DFT results

- Zn3CdSe3Te (R3m), point defect In_Cd, 1 of 4 replaced: DFT (r2SCAN) calculated largest gap near EF 1.031 eV, calculated energy separation between the highest filled and lowest empty states 0.000 eV
- Ga2InScN4 (C2/m), point defect Cd_Ga, 1 of 8 replaced: vdW-DF-C09 calculated largest gap near EF 1.295 eV, calculated energy separation between the highest filled and lowest empty states 0.000 eV
- ordered WSe1.5Te0.5 (P2/m): HSE06+D3(BJ) calculated largest gap near EF 1.033 eV, calculated energy separation between the highest filled and lowest empty states 1.033 eV
- BaHOCl (Pnma), point defect V_Cl^×, cell size N_atoms = 32: MS-PBEl calculated largest gap near EF 3.793 eV, calculated energy separation between the highest filled and lowest empty states 1.132 eV
- In2S3 (R-3c), Co substituting for In, 1 in 12: r²SCANh calculated largest gap near EF 1.841 eV, calculated energy separation between the highest filled and lowest empty states 1.841 eV; vs observed: undoped In2S3 (beta, tetragonal, I41/amd): band gap 2.0 eV (single crystal, optical absorption)
- ordered PtS1.5Se0.5, point defect V_S^× (site 1 of 3) in a sheet, cell size N_atoms = 36: HSEsol calculated largest gap near EF 1.169 eV, calculated energy separation between the highest filled and lowest empty states 1.169 eV
- GaInPAs (P2), point defect Pb_In (site 1 of 2), 1 of 6 replaced: r²SCAN+rVV10 calculated largest gap near EF 0.229 eV, calculated energy separation between the highest filled and lowest empty states 0.000 eV
- chalcopyrite CdGeP2, point defect Rh_Cd, 1 of 8 replaced: hybrid DFT (HSE06) calculated largest gap near EF 0.367 eV, calculated energy separation between the highest filled and lowest empty states 0.000 eV; vs observed: undoped CdGeP2 (chalcopyrite, I-42d): band gap 1.8 eV (298 K)
- CaGeO3 wollastonite, point defect Cu_Ge (site 2 of 3), 1 of 6 replaced: DFT-PBEsol calculated largest gap near EF 2.379 eV, calculated energy separation between the highest filled and lowest empty states 0.550 eV
- AgLaSrSeTe2 (Cmcm), point defect As_Se, 1 of 6 replaced: hybrid DFT (HSE06) calculated largest gap near EF 1.408 eV, calculated energy separation between the highest filled and lowest empty states 0.000 eV
- Cd2Rb2SSe2 (C2/m), point defect V_Cd^×, cell size N_atoms = 28: DFT-PBEsol (remark: doubtful: the moment doesn't fit the electron count, so bands are partly filled on this k-mesh) calculated largest gap near EF 1.441 eV, calculated energy separation between the highest filled and lowest empty states 0.000 eV
- NaZr2TiF11 (C2/m), neutral Ti interstitial, 30-atom cell: DFT (r2SCAN) (remark: doubtful: the moment doesn't fit the electron count, so bands are partly filled on this k-mesh) calculated largest gap near EF 4.725 eV, calculated energy separation between the highest filled and lowest empty states 0.025 eV
- monoclinic ZrO2 (P21/c), Pb substituting for Zr, 1 in 8: DD-RSH-CAM calculated largest gap near EF 4.822 eV, calculated energy separation between the highest filled and lowest empty states 4.822 eV; vs observed: undoped ZrO2 (P21/c): band gap 5.5 eV
- Zn2CdMgO4 (I-4), point defect Cu_Cd, 1 of 5 replaced: HSE12s calculated largest gap near EF 2.897 eV, calculated energy separation between the highest filled and lowest empty states 2.897 eV, net μ_spin per cell 1 μ_B, highest spin magnetic moment among all atomic sites 0.852 μ_B
- K2RuF2Cl4 (C2/m), Ca substituting for K, 1 in 8: hybrid DFT (HSE06) (remark: doubtful) calculated largest gap near EF 0.505 eV
- AlGa2N3 (Cc): HSEsol calculated largest gap near EF 3.919 eV, calculated energy separation between the highest filled and lowest empty states 3.919 eV; vs observed: AlGa2N3 (alloy, P63mc): band gap 4.09 eV (film, photoluminescence peak)